Calculated properties

Crystal, Space group, System, Theory, Remark, Calculated minimum direct band gap [eV], measured
YNbO4 (yttrium niobate), "Cmmm, #65", at 7.5 GPa, PBE0@PBE, -, 5.213, "YNbO4 (monoclinic fergusonite, C2/c) at ambient pressure: band gap = 4.55 eV (powder, UV-vis diffuse reflectance)"
Ge3Si3N8, R-3m, -, HSE06, -, 3.982, -
wurtzite boron phosphide, -, -, PBEsol, -, 2.684, "BP (F-43m): smallest direct gap = 4.25 eV (film, photo- and electroreflectance)"
herzenbergite (tin monosulfide), -, -, HSE06@PBE, doubtful, 1.558, "smallest direct gap = 1.39 eV (alpha-SnS, orthorhombic Pnma, single crystal, 27 K, spectroscopic ellipsometry)"
Cs2SnBr3I3, "Fmm2, #42", under +1.5% shear between [001] and [010], LDA, doubtful: the gap is so narrow that the bands may be crossed or inverted, 0.123, "unstrained Cs2SnBr3I3 (cubic, Fm-3m): band gap = 1.43 eV"
GaAlO3, "R3, #146", "(0001) biaxial strain, ε_∥ = +2.25%, ε_⊥ = 0", HSE06@PBE, -, 4.785, "GaAlO3 (alloy, R-3c): band gap = 6.45 eV (film, XPS energy-loss onset)"
Zn4SnSiO8, "C2/m, #12", -, HSE06@PBE, -, 3.300, -
GeSi7, P-43m, -, SCAN, -, 0.597, -
MgZnF4, "Cmmm, #65", "(001) biaxial strain, ε_∥ = -2.25%, ε_⊥ = 0", PBEsol, -, 5.262, -
Zr3N2O3, "Cmcm, #63", -, PBE0, -, 5.016, -
RbSnF3, "Pm-3m, #221", using the CsSnF3 cell parameters, WC, -, 1.636, -
LaYS3 (lanthanum yttrium sulfide), "P3m1, #156", -, HSE06@PBE, -, 3.151, LaYS3 (P21/m): band gap = 2.0 eV (at an unstated temperature)
Ge3Si, R3m, -, HSE06, -, 0.871, -
YAl3N4, P3m1, on the lattice of InAl3N4, PBEsol, -, 2.454, -
Li2PdH4, "I4/mmm, #139", +3% (001) biaxial strain, PBE, -, 2.032, -
ZrSe2 (zirconium diselenide), "P42/nmc, #137", at 2 GPa, PBEsol, -, 0.433, ZrSe2 (P-3m1) at ambient pressure: smallest direct gap = 1.61 eV